Simulation summary

When monoclinic zirconium selenide ZrSe3 (space group No. 11) is calculated with BLYP (remark: it relaxed far from the starting structure), the optical dielectric constant is 5.26.
We ran DFT (PBEsol) on wurtzite InN (space group No. 186) and found that its compression modulus is 136 GPa. In experiments on it, the bulk modulus is 139 GPa (wurtzite, X-ray).
When delta-TiH2 is calculated with HSEsol, the unit-cell parameter a is 4.350 angstrom. Experimentally, it has a = 4.465 Å (diffraction).
We ran DFT-LDA on orthorhombic CrC6O6 (space group No. 62) and found that its average volume per atom is 13.5 A^3/atom. In the lab, it shows a volume of 15.90 Å³/atom (diffraction).
When orthorhombic TaBiO4 is calculated with r2SCAN meta-GGA, the cohesive energy is 6.03 eV atom⁻¹.
When monoclinic CsSbSe2 (space group No. 14) is calculated with DFT-LDA, the calculated band gap is 1.10 eV.
When orthorhombic KYTe2O6 (space group No. 62) (r²SCAN-relaxed geometry) is calculated with r²SCAN0, the calculated band gap is 5.19 eV.
We ran OFR2 on monoclinic MnPS3 (space group No. 12) and found that its calculated band gap is 1.38 eV. Experimentally, it has a band gap of 3.0 eV.
We ran rev-vdW-DF2 on monoclinic LuCd4O10B3 (space group No. 8) and found that its average volume per atom is 11.9 A^3/atom. In experiments on LuCd4O10B3 (Cm), the volume is 11.77 Å³/atom (293 K, diffraction).
When cristobalite-type BPO4 (space group No. 82) is calculated with DFT-LDA, the average volume per atom is 10.3 A^3/atom. Experimentally, BPO4 (I-4) has a volume of 10.38 Å³/atom (diffraction).
We ran BEEF-vdW on antiferroelectric orthorhombic HfPbO3 and found that its average volume per atom is 14.5 A^3/atom. In experiments on it, the volume is 14.12 Å³/atom (diffraction).
When K2Cd(CN)4 (space group Fd-3m) is calculated with optB86b-vdW, the calculated Eg^dir is 6.02 eV.
We ran revPBE+D3 on cubic yttrium gallium oxide Y3Ga5O12 (space group No. 230) and found that its ε(0) is 13.5. As measured, it has a static permittivity of 11.56 (ceramic, microwave frequency).
When tetragonal InTlSe2 (space group No. 140) is calculated with LAK, the enthalpy of formation is -0.73 eV atom⁻¹.
When orthorhombic K3SbS4 is calculated with PET-OMAD, harmonic, on a structure that the potential relaxed and DFT didn't (remark: without LO-TO splitting), the maximum zone-center phonon frequency (no LO-TO splitting) is 368 cm⁻¹. When it is measured, the highest zone-centre phonon is 390 cm⁻¹ (powder, Raman).
When orthorhombic cesium dysprosium zinc telluride CsDyZnTe3 (space group No. 63) is calculated with rev-vdW-DF2, the enthalpy of formation is -1.11 eV atom⁻¹.
When B19 PtTi (space group No. 51) is calculated with HSEsol, the enthalpy of formation is -1.05 eV atom⁻¹.
We ran HSE06, corrected for spin-orbit coupling on PbF2 (space group Fm-3m) and found that its calculated Eg^dir is 5.48 eV. As measured, it has a band gap of 5.0 eV (CaF2 type, approximate).
We ran HSE06 with spin-orbit coupling on rock-salt SrS (space group Fm-3m) (on the r2SCAN+rVV10 structure) and found that its calculated Eg^dir is 3.91 eV. In the lab, it shows a smallest direct gap of 4.83 eV (NaCl type, single crystal, 2 K, direct gap at X point).
When Cr2Ca3Si3O12 garnet is calculated with r²SCAN0, the elastic stiffness coefficient c33 is 331 GPa, the elastic stiffness coefficient c44 is 92.5 GPa and the elastic stiffness coefficient c66 is 92.5 GPa. Experiment gives it a C44 of 84 GPa (uvarovite, garnet, single crystal, 298 K).
When spinel Cr2ZnSe4 is calculated with DFT (PBEsol), the enthalpy of formation is -0.54 eV atom⁻¹.
When reedmergnerite (NaSi3BO8) is calculated with BEEF-vdW, the elastic stiffness coefficient c33 is 119 GPa, the elastic stiffness coefficient c44 is 58.9 GPa and the elastic stiffness coefficient c66 is 37.9 GPa.
When zero-dimensional perovskite PbCs4Br6 (structure relaxed with r2SCAN+rVV10) is calculated with r²SCAN0, the calculated Eg^dir is 5.68 eV. In experiments on it, the optical gap is 3.6 eV (powder, 295 K, diffuse reflectance).
When monoclinic chromium fluoride CrF2 (space group No. 14) is calculated with vdW-DF3-opt2 (remark: in its own antiferromagnetic order), the net spin moment is 0.00 μB/atom.